First-principles data

compound & space group & system & theory & remark & result & experiment \\
\hline
C$_{16}$H$_{10}$ZnN$_4$O$_2$ & P$\bar{1}$, no. 2 & uniaxial strain ε = +2.4% along [100] & DFT-LDA & doubtful & hole mass (harmonic mean over directions) 4.036 m_e & - \\
Fe2CoNi4 & Imm2 & - & MACE-MPA-0 (machine-learned potential) & - & volume 11.2 Å³ per atom & - \\
Ca1 F1 O1 & C2/m, no. 12 & +1.2% (001) biaxial strain & PBEsol+D3(BJ)-ATM & - & calculated band gap 3.69 eV & - \\
Al1 Ge2 Mo2 Ni3 W1 & Pm, no. 6 & - & r2SCAN+rVV10 & doubtful: it includes the strain energy of another functional's geometry & formation energy -0.10 eV per atom & - \\
Al1 Ge1 O6 Ta1 & P4$_2$nm, no. 102 & +3% strain along [001], no Poisson relaxation & r2SCAN0 & - & calculated band gap 4.68 eV & - \\
intermetallic HfRh$_5$ & Cmmm, no. 65 & +1% (001) biaxial strain & HSE12s & - & calculated band gap 0.00 eV & - \\
barium germanide (BaGe$_2$) & P$\bar{3}$m1, no. 164 & - & LDA (VWN)+SOC & - & calculated band gap 0.00 eV & BaGe2 (orthorhombic, Pnma): band gap = 1.0 eV \\
post-perovskite MgGeO3 & Cmcm & +1% biaxial strain in the (001) plane & hybrid DFT (HSE06) & - & calculated band gap 4.52 eV & unstrained MgGeO3 (Pbca): optical gap = 5.68 eV (polycrystal, 295 K, diffuse reflectance) \\
Cd4HgZnTe6 & P3m1 & - & DFT (PBEsol) & doubtful: the gap is so narrow that the bands may be inverted & hole mass (harmonic mean over directions) 0.087 m_e & - \\
intermetallic Ag$_4$Au$_5$Pd & P2/m, no. 10 & - & PBEsol+DMFT & - & largest lasting moment of a d shell in the paramagnet 0.006 μB; largest instantaneous moment of a d shell 0.593 μB; mass enhancement of the quasiparticles 1.006 & - \\
intermetallic WRh$_2$Al & P4/mmm, no. 123 & - & DFT (r2SCAN) & - & lattice constant a 2.822 Å; lattice constant c 6.976 Å; density 12.45 g/cm³; mean distance to the nearest neighbour 2.607 Å; shortest distance from W to its first shell of neighbours 2.743 Å; longest distance from W to its first shell of neighbours 2.822 Å & - \\
Br1 H1 S1 Ti1 & R3m, no. 160 & fixed TiSHCl cell & r2SCAN+D3(BJ) & - & hole mass (harmonic mean over directions) 1.540 m_e; median energy of the optical transitions 4.351 eV & - \\
Pd2BiTe & P-6m2 & - & rVV10 & - & density of states within about 0.2 eV of the Fermi level 0.546 states/eV per atom; mean Fermi velocity 5.550 10⁵ m/s & - \\
Al2 As3 In4 N3 & P3m1, no. 156 & external pressure of 1.5 GPa & DFT (PBEsol) & - & volume 19.1 Å³ per atom & - \\
scandium indium sulfide (ScIn$_3$S$_6$) & R$\bar{3}$, no. 148 & (10$\bar{1}$0)-plane biaxial strain: +1%, cell clamped out of plane & DFT (PBEsol) & - & mean electron effective mass 0.14 electron masses & - \\
yttrium indium aluminum phosphide (YIn$_2$AlP$_4$) & I4/mmm, no. 139 & - & PET-MAD-S 1.6 (machine-learned potential) & - & shear modulus (Hill average) 41.95 GPa; Young's modulus (Hill average) 108.5 GPa; elastic constant C11 165.7 GPa; elastic constant C12 46.37 GPa; elastic constant C13 45.57 GPa; elastic constant C33 179.1 GPa & - \\